Calculated properties

AM05 gives rhombohedral magnesium cobalt oxide MgCoO3 (R-3, #148) a magnetization M of 0.20 μB per atom.

PW91 predicts that trigonal cobalt zinc oxide CoZnO2 (P3m1, #156) (remark: not the ground state) has a magnetization M of 0.72 μB per atom.

PBE gives triclinic nickel zinc oxide NiZnO2 (P1, #1) a magnetization M of 0.00 μB per atom.

HSE06 gives rhombohedral potassium rubidium chromium oxide KRbCr2O3 (R-3m, #166) (at 3 GPa) a magnetization M of 1.08 μB per atom.

PBEsol gives cubic Cu-Co-Al compound CuCoAl2 (Fm-3m, #225) (on the lattice of IrCoAl2) a magnetization M of 0.00 μB per atom.

Experiment gives Fe0.25Co0.25Ni0.25Cr0.25 (alloy, Fm-3m) a saturation moment per atom of 0.24 μB (5 K, SQUID magnetometry). PBEsol gives orthorhombic Cr-Fe-Co-Ni compound CrFeCoNi (Pmm2, #25) a magnetization M of 0.59 μB per atom.

As measured, CoFe (ordered CsCl type, Pm-3m) has a saturation moment per atom of 2.5 μB (298 K, atomically ordered, approximate value). PBE gives rhombohedral Co-Fe compound CoFe (R-3m, #166) a magnetization M of 2.09 μB per atom.

PBEsol gives monoclinic Co6AsP (C2, #5) (-1.5% biaxial strain in the (010) plane, other dimensions held) a magnetization M of 0.68 μB per atom.

PBEsol gives tetragonal Co-Ag-Al compound CoAgAl2 (P4/mmm, #123) (+1% uniaxial strain along [001]) a magnetization M of 0.12 μB per atom.

LAK predicts that tetragonal Mn-Fe-Pt compound Mn2FePt (P4/mmm, #123) has a magnetization M of 2.59 μB per atom.

LDA gives tetragonal barium ruthenium oxide Ba3Ru2O7 (I4/mmm, #139) (+2% uniaxial strain along [001]) (remark: doubtful) a magnetization M of 0.07 μB per atom.

PW91 gives hexagonal Co-Rh compound CoRh (P-6m2, #187) a magnetization M of 1.21 μB per atom.

r2SCAN gives LaCeBr6 (P-6) (+3% uniaxial strain along [0001]) a magnetization M of 0.12 μB per atom.

HSE06 gives monoclinic hafnium copper oxide HfCu3O4 (P2/m, #10) (at 1.5 GPa) a magnetization M of 0.12 μB per atom.

In experiments on Fe0.25Co0.25Ni0.25Pt0.25 (alloy, Fm-3m), the saturation moment per atom is 1.456 μB (50 K, isothermal magnetization curve). PBE predicts that FeCoPtNi (Pmmm) has a magnetization M of 1.40 μB per atom.

PBE gives orthorhombic Pd-Co-Sn compound Pd5CoSn2 (Pmm2, #25) (at 2.5 GPa) a magnetization M of 0.21 μB per atom.

r2SCAN gives Ba4Cr6WO16 (Fmm2) a magnetization M of 0.00 μB per atom.

r2SCAN+rVV10 gives V2S3Se (P-6m2) (+1.5% biaxial strain in the (0001) plane) a magnetization M of 0.31 μB per atom.

PBEsol predicts that tetragonal lead copper tungsten oxide Pb2CuWO6 (I4/m, #87) (+3% uniaxial strain along [001]) has a magnetization M of 0.07 μB per atom.

LDA predicts that a sheet of VOBr (+1.5% biaxial strain in its plane) has a magnetization M of 0.66 μB per atom.

PBE+U predicts that monoclinic sodium barium manganese oxide Na2BaMn6O14 (C2, #5) has a magnetization M of 0.78 μB per atom.

PW91 predicts that VCr2AlO6 (R3) (+2% biaxial strain in the (0001) plane) (remark: not the ground state) has a magnetization M of 0.80 μB per atom.

PBE+U gives monoclinic bismuth chromium aluminum oxide Bi4CrAl7O18 (P2, #3) a magnetization M of 0.10 μB per atom.

WC predicts that tetragonal V-Ir-Cu compound V2Ir3Cu3 (P-4m2, #115) has a magnetization M of 0.18 μB per atom.